Calculated properties

## BiVC2, sheet
r²SCAN results
remark: doubtful
E_vac − E_CBM: 5.25 eV

## 24R-silicon carbide in R3m, No. 160
MS2 results
calculated largest eigenvalue gap in the neighborhood of the Fermi level: 2.037 eV
calculated energy separation between the highest filled and lowest empty states: 2.037 eV
measured: band gap 2.73 eV (24-layer polytype, the lowest indirect exciton gap, at an unstated temperature)

## BiSb3Te6, atomically thin sheet
HSE results
calculated largest eigenvalue gap in the neighborhood of the Fermi level: 1.037 eV
calculated energy separation between the highest filled and lowest empty states: 1.037 eV

## hafnium titanate(100) slab in P21, No. 4, 14.8 Å film
GGA-PBE results
valence band maximum below the vacuum level: 7.28 eV

## Mo3CP2(10-10) slab in R32, No. 155, 7.8 Å film
MACE-MPA-0 (machine-learned potential) results
surface energy γ: 2.07 J/m2

## β-Si3N4 in P63/m, neutral Li interstitial, 42-atom cell, Si-rich
PET-OMat-S+D3(BJ) (machine-learned potential) results
E_form: -0.63 eV

## CuSnAs2(110) slab in I-42d, No. 122, 4.1 Å film
GGA-PBE results
calculated bandgap: 0.00 eV

## H4SnN2F2 in C2/m, No. 12
r2SCAN+D3(BJ) results
effective mass of electrons: 0.41 m0